Simulation summary

AuBa (Pnma)
functional: DFT-r2SCAN
volume: 33 Å³/atom
measured: volume 32.83 Å³/atom (diffraction)

Y2CdH2 (I4/mmm)
functional: DFT-r2SCAN
resistivity at 300 K of a square wire 8 nm wide in r2SCAN: 31.2 μΩ cm

Ir2AlSi2 (P-3m1)
functional: r2SCAN+rVV10
volume: 15 Å³/atom

vaterite CCaO$_{3}$ (Ama2 model)
functional: DFT-r2SCAN
energy of formation: -2.4 eV/atom
measured: CCaO3 (R-3c): formation enthalpy -1206.9 kJ/mol (298 K)

Bi2O3 (C2/m)
functional: DFT-r2SCAN
electronic permittivity by r2SCAN: 6.59

HgPt$_{2}$Te$_{2}$ (R-3m)
functional: r2SCAN+rVV10, from the Fermi surface
mean plasma frequency: 5.63 eV

O$_{15}$Pb$_{5}$Ta$_{4}$ (P-3m1)
functional: DFT-HSE06
computed band gap: 4.0 eV

F$_{6}$KTa (P4$_{2}$/mcm)
functional: r2SCAN+rVV10
lowest optical vibration at Γ: -37 cm⁻¹
highest vibration at Γ, with the longitudinal shift: 699 cm⁻¹

LiO$_{3}$P (P6$_{4}$)
functional: r2SCAN+rVV10
density: 1.54 g/cm³
energy above competing phases: 129 meV/atom
cohesive energy: 5.10 eV/atom
measured: LiO3P (monoclinic, P2/c): density 2.461 g/cm³

Nd$_{14}$O$_{39}$S$_{12}$Ti$_{15}$ (C2)
functional: DFT-r2SCAN
energy of formation: -3.2 eV/atom

LaCoGe2Si (I4mm)
functional: DFT-r2SCAN
volume: 18 Å³/atom

AlBiCl$_{6}$ (P-31c)
functional: r2SCAN+rVV10
volume: 27 Å³/atom
measured: AlBiCl6 (P21/c): volume 29.79 Å³/atom (diffraction)